Simulation summary

With HSE, we obtain for TaW₃ intermetallic (No. 129) a density of states within about 0.2 eV of the Fermi energy of 0.298 states/eV per atom.
Calculations on CoNi7 (Fm-3m) with HSE12 yield a density of states within about 0.2 eV of the Fermi energy of 0.275 states/eV per atom, a spin polarization near the Fermi level of -30.84 % and a maximum site-projected spin moment of 2.159 μB.
With BEEF-vdW, we obtain for SrNiZnGa (R3m) (on the lattice of SrAgZnGa) a density of states within about 0.2 eV of the Fermi energy of 0.664 states/eV per atom and an average v_F of 4.084 10⁵ m/s.
With LAK, we obtain for Ru2TiCN2 (I4/mmm) (on the lattice of Hf2TiCN2) a density of states within about 0.2 eV of the Fermi energy of 0.767 states/eV per atom, a spin polarization near the Fermi level of -68.94 % and a maximum site-projected spin moment of 1.182 μB.
With HSE, we obtain for orthorhombic BCr a density of states within about 0.2 eV of the Fermi energy of 0.414 states/eV per atom and an average v_F of 4.893 10⁵ m/s.
With MS1, we obtain for LaMnFeSn₂ intermetallic (No. 119) (remark: not the ground state) a density of states within about 0.2 eV of the Fermi energy of 0.603 states/eV per atom, a spin polarization near the Fermi level of -35.23 % and a maximum site-projected spin moment of 3.861 μB.
With HISS, we obtain for Au₃Al intermetallic (No. 187) a density of states within about 0.2 eV of the Fermi energy of 0.178 states/eV per atom and an average v_F of 11.06 10⁵ m/s.
With AM05, we obtain for the rhodium platinum germanide RhPt₂Ge₂ (No. 164) a density of states within about 0.2 eV of the Fermi energy of 0.564 states/eV per atom.
Experimentally, unstrained Co2ScSn (Fm-3m) has an ordered moment of 0.55 μB (for Co, magnetization at 5 K). With r²SCAN, we obtain for Heusler Co₂ScSn (+3% biaxial strain in the (001) plane, other dimensions held) a density of states within about 0.2 eV of the Fermi energy of 0.755 states/eV per atom, an average v_F of 2.890 10⁵ m/s, a spin polarization near the Fermi level of -31.18 %, a maximum site-projected spin moment of 1.044 μB, an E_strained − E_unstrained of 24.46 meV per atom and a direction-averaged in-plane stress σ_ip (positive for tension) of 7.859 GPa.
With rVV10, we obtain for LaTi2Ga2 (I4/mmm) a density of states within about 0.2 eV of the Fermi energy of 1.059 states/eV per atom, a spin polarization near the Fermi level of 7.40 % and a maximum site-projected spin moment of 0.673 μB.
Calculations on AuAg intermetallic (No. 129) with HSE (remark: doubtful: the k-mesh, or the interpolation on it, may be too coarse) yield a density of states within about 0.2 eV of the Fermi energy of 0.196 states/eV per atom and an average v_F of 14.12 10⁵ m/s.
With WC, we obtain for Ca₂GaSiZn₂ (No. 187) a density of states within about 0.2 eV of the Fermi energy of 0.442 states/eV per atom.
With GGA-PBEsol, we obtain for W₂RuCu intermetallic (No. 65) a density of states within about 0.2 eV of the Fermi energy of 0.580 states/eV per atom, a Voigt–Reuss–Hill shear modulus of 119.8 GPa, a VRH Young's modulus of 316.0 GPa, a directionally averaged bare plasma frequency of 5.948 eV, a product of resistivity and electron mean free path, averaged over directions of 8.970 10⁻¹⁶ Ω m² and a Poisson's ratio (Hill) of 0.319.
With WC, we obtain for Sr₂Ag intermetallic (No. 58) a density of states within about 0.2 eV of the Fermi energy of 0.683 states/eV per atom.
Calculations on ZrAg₂In₄ intermetallic (No. 123) with HISS yield a density of states within about 0.2 eV of the Fermi energy of 0.266 states/eV per atom.
Calculations on epsilon-Cu₃Sn (No. 59) (+1.5% shear strain between [010] and [100]) with GGA-PBEsol yield a density of states within about 0.2 eV of the Fermi energy of 0.266 states/eV per atom, an E_strained − E_unstrained of 0.640 meV per atom and a τ of 0.962 GPa.
With r2SCAN+rVV10, we obtain for TaPtRhZn intermetallic (No. 119) a density of states within about 0.2 eV of the Fermi energy of 0.281 states/eV per atom and an average v_F of 3.200 10⁵ m/s.
Calculations on ordered AlW₀.₅Mo₀.₅ (No. 225) with r²SCAN yield a density of states within about 0.2 eV of the Fermi energy of 1.185 states/eV per atom and an average v_F of 4.567 10⁵ m/s.
Calculations on Ti₅Ir intermetallic (No. 123) with r²SCAN yield a density of states within about 0.2 eV of the Fermi energy of 1.131 states/eV per atom.
Calculations on V₂ZnCu intermetallic (No. 99) (on the lattice of V2AuCu) with WC yield a density of states within about 0.2 eV of the Fermi energy of 1.051 states/eV per atom and an average v_F of 3.130 10⁵ m/s.
Calculations on V₂Ta intermetallic (No. 164) with GGA-PBEsol yield a density of states within about 0.2 eV of the Fermi energy of 1.582 states/eV per atom, an average v_F of 2.957 10⁵ m/s, a directionally averaged bare plasma frequency of 6.515 eV, an unscreened plasma energy in the basal plane of 6.293 eV, an ω_p ∥ c of 6.938 eV and a product of resistivity and electron mean free path, averaged over directions of 4.753 10⁻¹⁶ Ω m².
With GGA-PBEsol, we obtain for Sc₂Ag₃ intermetallic (No. 139) (at 5 GPa) a density of states within about 0.2 eV of the Fermi energy of 0.654 states/eV per atom.
Calculations on the titanium vanadium antimonide TiV₂Sb (No. 40) with HSE yield a density of states within about 0.2 eV of the Fermi energy of 0.788 states/eV per atom.
With optB88-vdW, we obtain for RuNiIr (I4mm) (on the lattice of RuNiCu) a density of states within about 0.2 eV of the Fermi energy of 1.320 states/eV per atom and an average v_F of 3.789 10⁵ m/s.
With HISS, we obtain for Ni5AuSn2 (Amm2) a density of states within about 0.2 eV of the Fermi energy of 0.380 states/eV per atom.
Calculations on the scandium tantalum ruthenium silicide Sc₂TaRu₃Si₃ (No. 38) with mBEEF yield a density of states within about 0.2 eV of the Fermi energy of 0.409 states/eV per atom.
With rev-vdW-DF2, we obtain for Si₂Te₃ (No. 166) (on the lattice of Ge2Te3) a density of states within about 0.2 eV of the Fermi energy of 0.508 states/eV per atom.
Calculations on dhcp Cu with r²SCAN yield a density of states within about 0.2 eV of the Fermi energy of 0.298 states/eV per atom and an average v_F of 10.71 10⁵ m/s.
With TM, we obtain for Ti3Mg5 (Pmmm) a density of states within about 0.2 eV of the Fermi energy of 0.767 states/eV per atom, a spin polarization near the Fermi level of 16.52 % and a maximum site-projected spin moment of 0.745 μB.
Calculations on half-Heusler CoNbSb with MS2 yield a density of states within about 0.2 eV of the Fermi energy of 1.208 states/eV per atom and an average v_F of 2.592 10⁵ m/s.
With vdW-DF-C09, we obtain for MoV3C4 (Pmm2) a density of states within about 0.2 eV of the Fermi energy of 0.749 states/eV per atom.
Calculations on zinc-blende BiIn with r2SCAN+D3(BJ) yield a density of states within about 0.2 eV of the Fermi energy of 0.039 states/eV per atom.